DFT results

* PbSiP2 in P3m1, no. 156: PBE+D3(BJ) (remark: doubtful: the gap is so narrow that the bands may be crossed or inverted) computed lowest direct bandgap 0.872 eV
* Sr3Ni2Au6Sn3 in C2/m, no. 12: PBE heat of formation -0.50 eV atom⁻¹
* TaNb2N3 in Amm2, +2% uniaxial strain along [100]: PBE cell parameter a 5.698 Å, cell length b 2.967 Å, unit-cell parameter c 15.41 Å, density 10.42 g/cm^3, mean distance to the closest neighbouring atom 2.222 Å, shortest N–neighbor distance in the first coordination shell 2.215 Å
* ordered Si3.5Ge0.5C3 in R3m, no. 160, at 4 GPa: rev-vdW-DF2 relative change in volume ΔV/V0 -2.774 %
* MgSnO2 in Pmm2, no. 25, Pmm2 atomic arrangement with 67% mixed pairs: PBE+D3(BJ) computed energy gap 1.35 eV
* IrPtAgAl in P4mm, no. 99: PBE (remark: without LO-TO splitting) highest phonon wavenumber at q = 0 (without LO–TO splitting) 310 cm⁻¹
* CdZnTe2 in P63mc: PBEsol computed lowest direct bandgap 0.530 eV
* 3R-MoSSe in R3m: PBE+D3(BJ) lowest zone-center optical phonon frequency (negative if imaginary) 206.4 cm⁻¹
* SnPtS4, sheet, +1.2% biaxial strain in its plane: PW91 computed energy gap 1.31 eV
* TiNbO4 in I-4m2: PBEsol net magnetic moment μ 0.11 μB per atom
* MnS in P6_3/mmc, no. 194, uniaxial ε_[11-20] = -2.4%, ε⊥ = 0: SCAN largest local spin magnetic moment μ_spin 4.188 μ_B; vs observed: unstrained MnS (α, Fm-3m): ordered moment = 5 μB (for Mn, 4.2 K)
* Sc2NbO5 in Cmc2_1, no. 36: PBE heat of formation -3.19 eV atom⁻¹
* ordered Mg0.5Zn0.5Se0.5Te0.5 in Pmm2, no. 25, under biaxial strain of +1.5% in the (001) plane: WC V/N 28.4 Å^3/atom
* Zr3GeSi2N8 in Pm, no. 6: PBEsol (remark: doubtful) harmonic mean of the directional hole effective masses 1.386 m_0
* Co3NiSi4 in R3, no. 146, at 4 GPa: PBEsol DOS near EF (about ±0.2 eV) 0.383 states/eV per atom
* V2Nb4C3 in P-3m1: PET-OMat-S (machine-learned potential) lowest zone-center optical phonon frequency (negative if imaginary) 32.07 cm⁻¹
* CdBr2, nanosheet: PBEsol E_vac − E_CBM 3.84 eV
* purple plague (AuAl2) in Fm-3m: PBEsol DOS near EF (about ±0.2 eV) 0.303 states/eV per atom, Fermi-surface average of vF 10.98 10⁵ m/s
* alpha-cristobalite SiO2 in P4_12_12, no. 92: HSE06@PBE computed lowest direct bandgap 7.326 eV; vs observed: SiO2 (P42/mnm): optical gap = 8.75 eV (single crystal, 290 K, optical absorption threshold)
* ordered Sn0.125Si0.375Ge0.5 in P3m1, no. 156, under biaxial strain of +0.5% in the (11-20) plane: GFN1-xTB (tight binding) DOS near EF (about ±0.2 eV) 0.056 states/eV per atom, energy difference ΔE with respect to the unstrained lattice 0.448 meV atom⁻¹, half-trace of the in-plane stress tensor (compression negative) 0.604 GPa
* PtCo3Ge2Si2 in Pm: PET-OMat-S (machine-learned potential) compression modulus 167 GPa
* Heusler MoCo2Ge: PBE DOS near EF (about ±0.2 eV) 1.286 states/eV per atom, Fermi-surface average of vF 1.515 10⁵ m/s, spin polarisation near the Fermi level -19.69 %, largest local spin magnetic moment μ_spin 1.137 μ_B
* HfTi2C3 in C2/m, no. 12: SevenNet-l3i5 (machine-learned potential) lowest zone-center optical phonon frequency (negative if imaginary) 134.9 cm⁻¹
* RbKLu2S4 in C2/m: PET-OMat-S (machine-learned potential) lowest zone-center optical phonon frequency (negative if imaginary) 70.11 cm⁻¹